{"compound": "HfMoSe3Te", "space_group": "P3m1", "method": "rSCAN", "remark": "doubtful: it includes the strain energy of another functional's geometry", "formation energy [eV per atom]": -0.81}
{"compound": "ordered Cd0.8Hg0.2S", "space_group": "Cm", "method": "MACE-MPA-0+D3(BJ) (machine-learned potential)", "bulk modulus [GPa]": 57}
{"compound": "HfZr2N3", "space_group": "P-3m1", "method": "WC", "density of states within about 0.4 eV of the Fermi level [states/eV per atom]": 0.261}
{"compound": "antiperovskite MgCo3C", "method": "MACE-MPA-0 (machine-learned potential)", "bulk modulus [GPa]": 167}
{"compound": "BiI", "space_group": "P63/mmc", "method": "r2SCAN+D3(BJ)", "formation energy [eV per atom]": 0.37, "lab value": "BiI (C2/m): formation enthalpy = -0.289 eV/atom (298 K)"}
{"compound": "PbCl2", "system": "sheet", "method": "DFT-LDA", "mean electron effective mass [electron masses]": 0.38}
{"compound": "fcc Pt", "system": "-1.2% biaxial strain in the (111) plane", "method": "MEAM (force field)", "volume [Å³ per atom]": 14.9, "lab value": "unstrained Pt (Fm-3m): volume = 15.09 Å³/atom (diffraction)"}
{"compound": "marcasite-type OsP2", "space_group": "Pnnm", "system": "+2% uniaxial strain along [100]", "method": "r2SCAN meta-GGA", "lowest optical phonon at the zone centre (negative if imaginary) [cm⁻¹]": 153.4}
{"compound": "ordered Ge0.75Si0.25O2", "space_group": "P2/m", "system": "+0.8% biaxial strain in the (010) plane", "method": "GW (G₀W₀@PBE)", "calculated smallest direct gap [eV]": 4.205}
{"compound": "MgSnSi2O7", "space_group": "C2", "system": "+2.25% shear strain between [001] and [010]", "method": "DFT (PBE)", "calculated band gap [eV]": 3.30}
{"compound": "RbV2F7", "space_group": "Cmmm", "method": "PBE+U", "lattice constant a [Å]": 6.379, "lattice constant b [Å]": 10.66, "lattice constant c [Å]": 4.057}
{"compound": "Hf3Ti4N7", "space_group": "R-3m", "system": "+0.8% biaxial strain in the (0001) plane", "method": "PET-MAD-S 1.6 (machine-learned potential)", "energy relative to the unstrained cell [meV/atom]": 1.657, "mean in-plane stress, positive in tension [GPa]": 3.172}